Compound; Symmetry; Case; experiment; Theory; Remark; Result
In7Bi3As2Sb2; R3m; -; -; PET-MAD-S 1.6 (machine-learned potential); -; V/N 34.4 A^3/atom
BiSbSe2Te; P3m1; on the lattice of InSbSe2Te; unstrained BiSbSe2Te (tetradymite solid solution, R-3m): band gap 0.3 eV (77 K, scanning tunneling spectroscopy); GW (G0W0 from r2SCAN); -; calculated lowest direct bandgap 0.702 eV
Ag2In4BiSbSe4; C222; -; -; HSE06; -; enthalpy of formation -0.36 eV/atom
SnIn4Te7; P-3m1; -; -; vdW-DF2; -; DOS near EF (about ±0.4 eV) 0.502 states/eV per atom
ZnSiO3 ilmenite; -; biaxial ε∥ = +1%, (10-10) plane; -; PBEsol+D3; -; conduction-band effective mass 0.34 mₑ
Cr2BiTe6; P-31m; ferromagnetic order; -; PBEsol; -; "DOS near EF (about ±0.4 eV) 0.553 states/eV per atom; spin polarization near the Fermi level 7.42 %; largest local magnetic moment (spin contribution) 2.623 μ_B"
AlIn2N2P; Imm2; -; -; SevenNet-l3i5 (machine-learned potential); -; "G_Hill 36.85 GPa; E_VRH 98.60 GPa; νH 0.338; empirically predicted hardness HV 5.565 GPa; isotropic aggregate VP 5.409 km/s; polycrystalline shear wave velocity 2.678 km/s"
ordered ScTe0.75Se0.25; Cmmm; -; -; TASK; -; calculated energy band gap 0.00 eV
SnHg3S4; P-43m; biaxial ε∥ = -1%, (001) plane; -; PBEsol; doubtful: the gap is so narrow that the bands may be inverted; conduction-band effective mass 0.29 mₑ
La3LuCu4Sn2; Amm2; -; -; SOGGA; doubtful: it includes the strain energy of another functional's geometry; enthalpy of formation -0.42 eV/atom
ordered Ti3Co2Si1.5Ge1.5; Amm2; -; -; r2SCAN+rVV10; -; DOS near EF (about ±0.4 eV) 0.752 states/eV per atom
Ti5Fe4Ni; P4/mmm; -; -; PBEsol; -; "elastic tensor component C33 276.5 GPa; elastic tensor component C44 71.09 GPa; νH 0.330; isotropic aggregate VP 6.650 km/s; polycrystalline shear wave velocity 3.348 km/s; Debye temperature derived from elastic moduli 481.1 K"